DFT results

- CdZnAl4O8 in F-43m, no. 216, neutral Al monovacancy, periodic cell with 28 atoms: DFT (PBEsol) total spin moment ms of the cell 3 Bohr magnetons, highest spin moment of any atom 0.418 Bohr magnetons
- 2H-SiC in P63mc, (10-10) surface, 13.3 Å film, hydrogen-capped: HSE06@PBE electron affinity 1.9 eV
- ordered Cd0.25Zn0.75Te in Pm, no. 6, Al at the Zn position (site 3 of 3), with 16.7% aluminum: PBEsol+U calculated max. energy gap near EF 0.852 eV, calculated HOMO-LUMO gap 0.000 eV
- NaAlGe in P4/nmm, Hf substituting for Na, 25% Hf: revPBE D(E) averaged from about 0.4 eV below to about 0.4 eV above EF 0.441 states/eV per atom
- ordered Cd0.5Zn0.5Te in P3m1, no. 156, Al at the Cd position (site 1 of 2), on 1 of 8 sublattice sites: DFT (PBEsol) cell length a 4.440 Å, lattice constant c 14.52 Å, mean dopant–neighbour distance over the 4 closest atoms 2.668 Å, volume change per atom -0.141 %
- ScGe2SbSe5 in P3m1, no. 156, two-dimensional (2D) nanosheet, number of layers: 1: DFT-LDA (remark: doubtful) electron affinity 5.7 eV
- BaSrBi4O8, sheet: rSCAN (remark: doubtful: it includes the strain energy of another functional's geometry) formation energy -1.8 eV atom⁻¹
- NbSeSBr2 in C2/m, no. 12, P at the S position, on 1 of 6 sublattice sites: PBE+D3(BJ) total spin moment ms of the cell 0.999 Bohr magnetons, highest spin moment of any atom 0.313 Bohr magnetons
- Sr2HfTiO6 in P4/mbm, no. 127: DFT (PBEsol) me* 0.64 mₑ
- Hg2Zn3S2Se3 in Cm, no. 8, Ga at the Hg position (next to 3 S and 1 Se), on 1 of 6 sublattice sites: SCAN (remark: doubtful: the moment doesn't fit the electron count, so bands are partly filled on this k-mesh) total spin moment ms of the cell 0.645 Bohr magnetons, highest spin moment of any atom 0.053 Bohr magnetons
- PtPdNi2 in Pmmm: EAM (force field) Hill-averaged shear modulus GH 56.03 GPa, Hill Young's modulus EH 153.5 GPa
- B2PAs in P-4m2, no. 115, neutral P interstitial, 32-atom supercell, elemental reference states: DFT (r2SCAN) E_form 6.6 eV
- Sc2Hf5ZrN2 in Amm2, no. 38: PET-OMat-S (machine-learned potential) formation energy -0.7 eV atom⁻¹
- ScAlB2N4 in P3m1: DFT (PBEsol) average ε∞ 6.454
- (1 0 0) Ga2NP surface in Pmn2_1, no. 31, 7.0 Å slab: PBE+D4 electron affinity 3.7 eV
- (11-20) NiCo2SiGe surface in P3m1, no. 156, 3.8 Å slab: rSCAN electron work function 4.8 eV
- Fe3PtNi2 in Cmmm, no. 65: DFT (PBE) formation energy -0.1 eV atom⁻¹
- CdCuAl4O8 in F-43m, no. 216: DFT (PBE) highest spin moment of any atom 0.597 Bohr magnetons, ΔH_mix relative to CuAl2O4 (I41/amd) and CdAl2O4 (I41/amd) 16.46 meV atom⁻¹
- MnCoAl2, (110) thin film, ~8 Å thick, outermost Al replaced by Sn: DFT (r2SCAN) net magnetic moment μ 0.7 μB per atom
- Hf4TiN5 in I4/mmm, neutral N vacancy (next to 6 Hf), 50-atom cell, from the pure elements: DFT (r2SCAN) (remark: doubtful: it includes the strain energy of another functional's geometry) E_form 3.4 eV
- face-centered cubic Ir: WC D(E) averaged from about 0.2 eV below to about 0.2 eV above EF 0.885 states/eV per atom, mean magnitude of the group velocity on the Fermi surface 8.126 10⁵ m/s
- (1 0 1) Zr2Si surface in I4/mcm, no. 140, 10.3 Å slab: DFT (PBEsol) surface energy σ 2.2 J m-2
- NbOI2 in C2, no. 5: DFT-LDA (remark: doubtful) formation energy -1.8 eV atom⁻¹
- 2H-WTe2 in P6_3/mmc, no. 194, two-dimensional (2D) nanosheet, number of layers: 1: DFT-LDA electron affinity 3.7 eV
- (0 0 1) B1 HfC surface, 13.8 Å slab: DFT (PBE) D(E) averaged from about 0.2 eV below to about 0.2 eV above EF 0.144 states/eV per atom
- GaAlN2 in R3m, (11-20) surface, 9.4 Å film: hybrid DFT (HSE06) calculated direct gap Eg,dir 3.404 eV
- (0 0 1) Ruddlesden-Popper Ba2SnO4 surface, 13.3 Å slab: HSE06@PBE calculated bandgap 3.9 eV
- WB4 in Immm, no. 71, neutral B monovacancy, 40-atom supercell, W-rich conditions: PET-MAD-S 1.6 (machine-learned potential) E_form 1.9 eV
- MgZnCd2O4 in Amm2, no. 38: DFT (r2SCAN) mean nearest-neighbour (NN) distance of cadmium for a coordination number of 4 2.203 Å
- Cr3Si in Pm-3n: DFT (r2SCAN) formation energy -0.2 eV atom⁻¹; vs measured: formation enthalpy -30 kcal/mol (298 K)
- PbI2 in P63mc, sheet, 4 layers: HSE06@PBE calculated bandgap 2.9 eV; vs measured: bulk PbI2 (4-layer polytype, P63mc): band gap 2.56 eV (4.2 K)
- InGa3Al2N6 in Cm, no. 8: DFT (r2SCAN) cell length a 11.85 Å, b 3.208 Å, lattice constant c 7.644 Å, angle between the a and c axes of the conventional cell 105.0 degrees